First-principles data

r2SCAN gives AlN in P42/mnm a crystal density of 3.14 g/cm³ and an E_coh per atom of 5.79 eV/atom. Measurements on AlN (hexagonal, P63mc) find a density of 3.26 g/cm³ (theoretical). Measurements on AlN (wurtzite, P63mc) find a cohesive energy of 5.835 eV per atom.

r2SCAN predicts that monoclinic Al2P4Sr3 in C2/c, #15 has a total magnetic moment per atom of 0.00 μB per atom.

r2SCAN predicts that triclinic AlBBeN6Si2Zn in P1, #1 has a crystal density of 3.97 g/cm³, a decomposition energy (negative if stable) of 100 meV atom⁻¹ and an E_coh per atom of 5.62 eV/atom.

r2SCAN+rVV10 gives MoSbO5 in P1 a total magnetic moment per atom of 0.00 μB per atom.

r2SCAN+U gives Li8Mn3GeO9 in Cm (remark: the magnetic order is undecided) a total magnetic moment per atom of 0.24 μB per atom.

the RPA on the volume (on r2SCAN's orbitals) gives LiF (lithium fluoride) a V0 (RPA) of 7.92 Å³/atom. As measured, LiF (Fm-3m) has a volume of 8.17 Å³/atom (diffraction).

r2SCAN gives NaCaNi2Ti8N12 in Pmma a crystal density of 4.75 g/cm³, a decomposition energy (negative if stable) of 54 meV atom⁻¹, an E_coh per atom of 5.90 eV/atom and an electronic density of states at the Fermi level N(EF) of 0.15 per eV per atom.

r2SCAN gives hexagonal AlN3Ti2 in P63/mmc, #194 a crystal density of 4.94 g/cm³, a decomposition energy (negative if stable) of 212 meV atom⁻¹, an E_coh per atom of 6.18 eV/atom and an electronic density of states at the Fermi level N(EF) of 0.23 per eV per atom.

r2SCAN+U predicts that monoclinic BaF7LaMn in P21/c, #14 has a theoretical VBM–CBM gap of 4.85 eV.

r2SCAN gives monoclinic Ag2CuF2O4S in Cm, #8 a theoretical VBM–CBM gap of 1.24 eV.

r2SCAN predicts that tetragonal HfMg2V in P4/nmm, #129 has an electronic density of states at the Fermi level N(EF) of 0.66 per eV per atom.

r2SCAN predicts that monoclinic CaF2P2Pt3 in C2/m, #12 has a crystal density of 9.33 g/cm³, a decomposition energy (negative if stable) of 123 meV atom⁻¹, an E_coh per atom of 5.27 eV/atom and an electronic density of states at the Fermi level N(EF) of 0.24 per eV per atom.

r2SCAN gives monoclinic Cu2FeGaS4 in P21, #4 a total magnetic moment per atom of 0.00 μB per atom.

PBEsol+DMFT at 600 K with no U on the anions, paramagnetic gives orthorhombic CuAl2O4 (copper aluminate) in Imma, #74 (double counting: following, bands: pbesol, kelvin: 600) a maximum persistent local magnetic moment along one axis in the paramagnetic state (DMFT) of 0.83 μB and a largest equal-time local moment along one axis in DMFT of 0.92 μB.

r2SCAN+rVV10 gives hexagonal FO3SrV in P-62c, #190 a crystal density of 4.05 g/cm³, a decomposition energy (negative if stable) of 13 meV atom⁻¹ and an E_coh per atom of 5.93 eV/atom.

r2SCAN+rVV10 gives monoclinic Hg2O3Zn in Pc, #7 a crystal density of 9.81 g/cm³, a decomposition energy (negative if stable) of 25 meV atom⁻¹ and an E_coh per atom of 2.78 eV/atom.

r2SCAN predicts that hexagonal Al2Ni9Si7Zr9 in P-6m2, #187 has a crystal density of 6.52 g/cm³, a decomposition energy (negative if stable) of 78 meV atom⁻¹, an E_coh per atom of 5.72 eV/atom and an electronic density of states at the Fermi level N(EF) of 0.53 per eV per atom.

r2SCAN+rVV10 predicts that tetragonal GeIn2Te4 in I4, #79 has a formation energy from the elements of -0.22 eV/atom.

r2SCAN gives SrCdAlF7 in P21/c a formation energy from the elements of -3.58 eV/atom.

r2SCAN gives monoclinic Ba4CaGe in P21/m, #11 an average volume per atom of 52.4 Å³/atom.

r2SCAN+rVV10 gives Na4Nd3Bi3O10 in P-1 (no spin) an average volume per atom of 16.0 Å³/atom.

r2SCAN+rVV10 predicts that orthorhombic Ni3P3V in Pnma, #62 has a crystal density of 6.31 g/cm³, a decomposition energy (negative if stable) of 47 meV atom⁻¹, an E_coh per atom of 4.93 eV/atom and an electronic density of states at the Fermi level N(EF) of 0.30 per eV per atom.

r2SCAN predicts that trigonal Mg2N3Nb in P-3m1, #164 has an elastic shear modulus of 74 GPa and an elastic modulus (E) of 189 GPa.

HSE06 predicts that triclinic NO2 (nitrogen dioxide) in P-1, #2 has a theoretical VBM–CBM gap of 2.77 eV.